[our DFT code (LDA)] TiN/HfO2 (1.8 nm)/SiO2 (0.7 nm) stack with 1 Al in the cap plane, 3 vacancies in the oxygen plane and 4 vacancies in the contact plane: gate voltage at threshold = 0.349 V, log₁₀ Jg = -4.13 A/cm², EWF = 4.55 eV, work of separation (WoS) = 10.5 J m⁻²
[Golden-rule ionisation rates on PBE orbitals with energies corrected to HSE06] 10 µm thick 4H-SiC layer with a doping concentration of 1 × 10¹⁶ cm⁻³: ionization threshold energy of holes = 4.32 eV
[r2SCAN] KNa2RhH4 in I4/m: magnetic moment = 0.0 μB/atom
[VASP (PBEsol)] WS2:Nb ([Nb] = 10^20.7 cm⁻³, growth temperature 1100 °C, anion share 0.8): base-10 logarithm of the hole concentration per cm³ = 20.70, acceptor level EA = 0.110 eV, log10 of the solubility limit in cm⁻³ = 20.93, chemical potential excess over saturation = -0.184 eV
[r²SCAN (on a learned potential's structures, which DFT didn't relax again where its forces were small, with any size correction from that potential's own relaxations)] Tl2Zn3S4 in Ibam, ion: Zn, by: vacancy, directions: 1: activation energy for zinc vacancy hopping = 0.54 eV
[r²SCAN+rVV10] ordered GeTe0.5Se0.5S in C2: heat of formation = -0.3 eV atom⁻¹
[r²SCAN+rVV10] CaSn2F6 in P3: heat of formation = -3.0 eV atom⁻¹
[r2SCAN] beta-trimagnesium diarsenide: average volume per atom = 21 Å3/atom [measured: Mg3As2 (Pn-3m): volume = 22.70 Å³/atom (diffraction)]
[PBE] CsCl-type ThBi(111) surface: surface energy per unit area = 0.8 J m⁻²
[PBE] CrB-type niobium monoboride: computed energy gap = 0.0 eV [measured: band gap = 0 eV (B_f, a metal, no gap)]
[r2SCAN] Nb20Al4Sn12O in P-62m, no spin: heat of formation = -0.3 eV atom⁻¹
[r²SCAN+rVV10] delafossite CuAlO2 in R-3m, (01-12) surface: IP from the functional used for the slab = 5.05 eV, EA (slab functional) = 2.80 eV
[PBE-D3(BJ)] CFI-type SiO2 at 310 K and 0.7 bar: excess energy over the quartz structure = 9.08 kJ/mol per T
[r2SCAN] ordered Hf0.5Zr0.5Ge in P21/m: average volume per atom = 18 Å3/atom
[r2SCAN] dicopper telluride (Cu2Te) in P-3m1: average volume per atom = 18 Å3/atom
[VASP (PBEsol, Makov-Payne)] F (CN = 3) neighboring Ti in the HfO2 lattice with Δμ(O) set to −3 eV: thermal ionisation energy of the first trapped electron = 1.13 eV, lattice relaxation energy for the first electron = 0.801 eV, binding energy = 0.0506 eV
[PBEsol] Be4WO7 in P63mc: heat of formation = -2.6 eV atom⁻¹
[r2SCAN] GaN: GaN with 1 F, 1 Mg and 2 H added, and 1 Ga and 1 N removed, in charge state +1, structure c75501: total energy change from the initial state = -2.62 eV
[RPBE] MgIrGa(100) surface in Pnma: RPBE molecular adsorption energy of CO = -1.37 eV
[r2SCAN] ThCr2Si2-type PrNi2As2: heat of formation = -0.9 eV atom⁻¹
[r2SCAN] Rb2MoO4 in P21/c: magnetic moment = 0.0 μB/atom
[r2SCAN] zircon-type bismuth vanadium tetraoxide: ρ_calc = 6.26 g/cm³, decomposition energy ΔEd (compound minus competing phases) = -61 meV per atom, cohesive energy per atom = 5.17 eV atom⁻¹ [measured: density = 6.25 g/cm³ (dreyerite, X-ray)]
[PBE] HO–Si(O)(O)–CH2–Si–CH3 dimers: strain and steric energy = 1.16 eV per dimer, ionization energy EI = 3.99 eV
[r²SCAN+rVV10] Pt3Pb2 in P-3m1: average volume per atom = 21 Å3/atom
[r2SCAN] O1-CoO2 in P-3m1: computed energy gap = 0.3 eV
[r²SCAN+rVV10] Ti2Rh in I4/mmm: average volume per atom = 15 Å3/atom
[PBE] ZrZn2Al in Fm-3m: average volume per atom = 17 Å3/atom
[HSE06] ilmenite-type magnesium metastannate: computed energy gap = 4.6 eV [measured: MgSnO3 (phase not stated): optical gap = 3.38 eV (film, direct allowed, spray-deposited from 1:1 Mg:Sn solution, annealed at 500 C, Tauc plot)]
[RPBE] LaCuC in P42/mmc, compare: mixture: V_RPBE = 18.70 Å3/atom, energy of formation E_f at the RPBE level = -0.039 eV atom⁻¹
[PBE] V9Pt in P4/mmm: magnetic moment = 0.0 μB/atom
[r2SCAN] SrPdP(100) surface in P21/c: E_vac − E_VBM = 1.4 eV
[LDA] Sr2GaSbO6 in Fm-3m: average volume per atom = 12 Å3/atom